Computed values

r2SCAN+rVV10 run on YMgCH (Pnma, No. 62) finished: ρ_calc = 4.03 g/cm³, crystal binding energy relative to isolated atoms = 4.22 eV atom⁻¹, N(EF) = 0.009 per eV per atom
HSE06+D3 run on Cu2 Ge1 O4 (I4_1/a, No. 88) finished: maximum on-site magnetic moment = 0.74 μ_B, saturation magnetization = 0.00 T, lowest energy among non-FM spin configurations, referenced to FM = -22 meV per magnetic atom [experimental value: Cu2 Ge1 O4 (I41/amd): ordered moment = 0.89 μB (for Cu, 2 K, neutron powder diffraction)]
DFT-r2SCAN run on Fe1 Ir1 V2 (P-4m2, No. 115) finished: maximum on-site magnetic moment = 2.93 μ_B, saturation magnetization = 0.00 T, abs(P(EF)) = 0.00 %, lowest energy among non-FM spin configurations, referenced to FM = -17 meV per magnetic atom
DFT-r2SCAN run on Al2Hf3N5 (R3m) finished: ρ_calc = 9.30 g/cm³, energy above the convex hull of competing phases = 142 meV/atom, crystal binding energy relative to isolated atoms = 6.68 eV atom⁻¹, N(EF) = 0.26 per eV per atom
DFT-r2SCAN run on Co3 Fe3 Ir2 (Amm2, No. 38) finished: maximum on-site magnetic moment = 3.18 μ_B, saturation magnetization = 1.93 T, abs(P(EF)) = 41 %, lowest energy among non-FM spin configurations, referenced to FM = 164 meV per magnetic atom
r2SCAN+U run on SrLa2MnO6 (P21) finished: formation energy per atom = -3.13 eV atom⁻¹
r2SCAN+rVV10 run on Al1 N1 Sn1 (P3m1, No. 156) finished: average volume per atom = 15.8 Å³ per atom
DFT-r2SCAN run on (100) Ag2 O2 Sr1 surface (I4_1/amd, No. 141) finished: E_vac − E_VBM = 4.19 eV
r2SCAN+rVV10 run on (101) As4 Te4 surface (P2_1/c, No. 14) (remark: perhaps lowered by a distortion) finished: E_surf = 0.20 J/m2
DFT-r2SCAN run on N2 Sc4 Zr1 (R3m, No. 160) finished: average volume per atom = 16.9 Å³ per atom
DFT-PBEsol run on H2 Mn1 N6 V11 (P1, No. 1) finished: average volume per atom = 9.2 Å³ per atom
DFT-r2SCAN run on F5 In1 Pd1 (P2_1/c, No. 14) finished: calculated min. direct gap = 2.28 eV
DFT-r2SCAN run on C1 Cr1 Ni1 (C2/m, No. 12) finished: ρ_calc = 7.20 g/cm³, energy above the convex hull of competing phases = 168 meV/atom, crystal binding energy relative to isolated atoms = 5.09 eV atom⁻¹, N(EF) = 0.43 per eV per atom
DFT-r2SCAN run on Ge5 Nb3 (Immm, No. 71), spin-restricted finished: formation energy per atom = -0.30 eV atom⁻¹
r2SCAN+rVV10 run on Mg3 O5 Te1 (P-1, No. 2) finished: average volume per atom = 11.6 Å³ per atom
r2SCAN+rVV10 run on ordered InAs0.2P0.8 (I-4, No. 82) finished: net spin moment = 0.00 μB per atom
DFT-r2SCAN run on Ba3 P4 Sc2 (Pnnm, No. 58) finished: formation energy per atom = -1.37 eV atom⁻¹
r2SCAN+rVV10 run on Co1 La2 S5 Ti1 (P4mm, No. 99) finished: maximum on-site magnetic moment = 1.69 μ_B, saturation magnetization = 0.00 T, abs(P(EF)) = 0.00 %, lowest energy among non-FM spin configurations, referenced to FM = -13 meV per magnetic atom
DFT-HSE06 run on Mg19 N10 P2 Te1 (P6_3/mmc, No. 194) finished: calculated min. direct gap = 1.78 eV
DFT-r2SCAN run on TiCu3Au2 (Cmcm) finished: calculated Eg = 0.00 eV
DFT-r2SCAN run on cesium trifluoride (I4/mcm, No. 140) finished: average volume per atom = 20.8 Å³ per atom
DFT-r2SCAN run on Be8 Fe4 Zr1 (I4/mmm, No. 139) finished: maximum on-site magnetic moment = 2.30 μ_B, saturation magnetization = 0.71 T, abs(P(EF)) = 6 %, lowest energy among non-FM spin configurations, referenced to FM = 28.8 meV per magnetic atom
DFT-PBEsol run on (331) Co6 Ta1 Ti1 surface (Fm-3m, No. 225), spin-restricted finished: E_surf = 3.31 J/m2
DFT-r2SCAN run on CsAgI2 (C2/c), (22-1) surface finished: E_surf = 0.11 J/m2